Y11AgNb3ReO28 (space group P1, #1)
functional: HSE06 hybrid DFT
formation energy: -3.2 eV per atom

Cu2HfI6 (space group P-3, #147)
functional: r2SCAN+rVV10
shear modulus: 9 GPa
Young's modulus: 23 GPa

MnCo2Si2 (space group P-3m1, #164)
functional: r2SCAN meta-GGA
formation energy: -0.3 eV per atom

Lu2Si2O7 (space group P41212, #92)
functional: HSE06 hybrid DFT
calculated band gap: 7.0 eV
measured: Lu2Si2O7 (C2/m): optical gap 7.15 eV (10 K, exciton peak in synchrotron VUV luminescence excitation)

AgCuAl2Te4 (space group I-4, #82)
functional: HSE06 with spin-orbit coupling
calculated band gap: 1.9 eV

GaCr3O6 (space group I41/amd), neutral O vacancy
functional: r2SCAN meta-GGA
energy of a vacancy of the most electronegative element: 4.65 eV
change of the net moment by a vacancy: 0.00 μB

ordered Ge0.2Si0.8 (space group P41212, #92)
functional: r2SCAN+rVV10
magnetic moment: 0.0 μB per atom

Mg2Ti3N2 (space group P-3m1, #164)
functional: r2SCAN meta-GGA
bulk modulus: 107 GPa

Ir2Ga (space group P2/m, #10)
functional: r2SCAN meta-GGA
density: 17.89 g/cm³
energy above competing phases: 32 meV/atom
cohesive energy: 5.96 eV/atom
states at Fermi level: 0.44 per eV per atom

Ba5Bi2Te2 (space group P21/c, #14)
functional: r2SCAN+rVV10
density: 5.88 g/cm³
energy above competing phases: 33 meV/atom
cohesive energy: 3.96 eV/atom

Mg2RuCl6 (space group C2/m, #12)
functional: HSE06 hybrid DFT
calculated least direct gap: 3.64 eV

MgPtMoO6 (space group P312, #149)
functional: DD-r2SCANH with spin-orbit coupling
calculated band gap: 2.7 eV